Computed values

According to r2SCAN, BaMgSiO4 (P63) has a shear modulus G of 36 GPa and a Young's modulus of 93 GPa.
According to PET-MAD, on structures that it relaxed and DFT didn't, the (111) surface of Cu6MgO8 (Fm-3m) (remark: on the second side of (111), next to Cu and O) has an activation energy for dissociative chemisorption of H2(g) (ML potential energies and geometries) of 0.42 eV, a MLIP activation barrier Ea for dissociation of adsorbed H2 at MLIP-optimized geometries of 0.60 eV, a transition-state energy for H2 dissociation (MLIP energies and geometries) of 0.42 eV and a dissociative adsorption energy of H2 with fragments on neighboring sites, relaxed and evaluated with a machine-learned potential of -0.35 eV.
At the r2SCAN level, a tetragonal BaZn11(210) slab (I41/amd, #141) shows a vacuum work function of 3.6 eV.
At the r2SCAN level, the neutral v_Cu defect in tetragonal AgCuCdSiTe4 (I-4, #82) shows a total magnetic moment difference (cell with one vacancy minus perfect cell) of 0.00 μB.
At the r2SCAN+rVV10 level, monoclinic Ba6Zn2O (P21/c, #14) shows a volumetric mass density of 4.65 g/cm³, a ΔE vs. competing phases of 48 meV per atom, a cohesive energy per atom of 2.85 eV atom⁻¹ and a D(EF) of 0.81 per eV per atom.
At the r2SCAN+rVV10 level, orthorhombic AgZnGaSe3 (C222, #21) shows a volumetric mass density of 5.59 g/cm³, a ΔE vs. competing phases of 31 meV per atom and a cohesive energy per atom of 3.25 eV atom⁻¹.
At the r2SCAN level, a tetragonal ScPt5Si(111) slab (P4/mmm, #123) shows a surface energy per unit area of 2.1 J/m^2.
At the PBEsol level, monoclinic Ni2Mn3O8 (C2/m, #12) shows a V/N of 9 A^3/atom.
At the DD-r2SCANH with spin-orbit coupling level, orthorhombic LuSeBr (Pmmn, #59) shows a DD-r2SCANH minimum direct gap minus fundamental gap of 0.03 eV.
According to HSE06, tetragonal Ba2OTe (P4/nmm, #129) has an E_f of -2.1 eV atom⁻¹.
At the r2SCAN level, trigonal BaAl2Ti2O8 (P-3, #147) shows a volumetric mass density of 3.24 g/cm³, a ΔE vs. competing phases of 59 meV per atom and a cohesive energy per atom of 6.48 eV atom⁻¹.
At the r2SCAN level, orthorhombic Ca3Cu4Sn4 (Immm, #71) shows a K0 of 65 GPa.
At the r2SCAN level, tetragonal NdCo2Ge2 (I4/mmm, #139) (remark: 4f levels left out) shows a theoretical bandgap energy of 0.0 eV.
At the HSE06 level, BiGa2S4 (P4/nnc) shows a theoretical bandgap energy of 3.3 eV.
According to r2SCAN+rVV10, AgAsSe (Pnma) has a magnetization M of 0.0 μB/atom.
At the r2SCAN level, the (011) surface of Fe13Ge2 (P-1) shows a surface energy per unit area of 2.1 J/m^2.
According to r2SCAN+rVV10, chalcopyrite LiInSe2 (I-42d) has a shear modulus G of 15 GPa and a Young's modulus of 39 GPa.
At the PBEsol level, the (114) surface of SrZnBi2 (I4/mmm) shows a surface energy per unit area of 0.6 J/m^2.
At the r2SCAN level, the (001) surface of YCoO3 (Pnma) (no spin) shows a surface energy per unit area of 1.8 J/m^2.
At the r2SCAN+rVV10 level, cubic ordered Mg0.75Cd0.25S (P-43m, #215) shows a shear modulus G of 19 GPa and a Young's modulus of 52 GPa.
According to r2SCAN, orthorhombic Pd3Ge2 (Cmcm, #63) has an E_f of -0.4 eV atom⁻¹.
According to r2SCAN, orthorhombic Lu3SiC (Cmcm, #63) (remark: the magnetic order is undecided) has a magnetization M of 0.0 μB/atom.
At the r2SCAN level, the (001) surface of TiTa3Si2 (Fmm2) shows a surface energy per unit area of 2.9 J/m^2.
At the r2SCAN+rVV10 level, tetragonal NaGaTe2 (I4/mcm, #140) shows an energy separation to the next conduction band at the CBM of 3.05 eV, a smallest energy separation to the next band among states near the valence band maximum of 0.21 eV, a smallest principal effective mass of holes of 0.42 m₀, a largest principal effective mass of holes of 1.05 m₀, a splitting between the spin-up and spin-down valence band maxima of 0.00 eV and a VB1–VB2 splitting at the VBM of 0.49 eV.
At the r2SCAN+rVV10 level, an orthorhombic Ca2In(201) slab (Pnma, #62) shows a surface energy per unit area of 0.8 J/m^2.
According to a learned potential, Reuss's bound at 300 K, on a structure that the potential relaxed and DFT didn't, Zn3Te2Se (Cc) has a KR (300 K, MLIP) of 56.0 GPa.
According to LDA, orthorhombic V2C (Pbcn, #60) has a V/N of 10 A^3/atom. In experiments on V2C (Pbcn), the volume is 10.99 Å³/atom (diffraction).
At the derived from r2SCAN, and from the RPA on the lowest face (on RPBE's orbitals, with r2SCAN's relaxation) level, monoclinic NaCuO2 (C2/m, #12) shows a Griffith fracture toughness KIc from the RPA surface energy of 0.265 MPa √m.
At the r2SCAN level, the neutral v_N defect in rhombohedral ordered Hf0.5Zr0.5N (R-3m, #166) (N-rich) shows a defect formation energy of 3.5 eV.
According to r2SCAN, orthorhombic CuAlSeS (I212121, #24) has a theoretical Eg^dir of 1.82 eV.
At the r2SCAN+rVV10 level, Hf5NiPb3 (P63/mcm) shows an E_f of -0.2 eV atom⁻¹.
According to r2SCAN+rVV10, Ge2Se3 (P21/c) has a K0 of 23 GPa.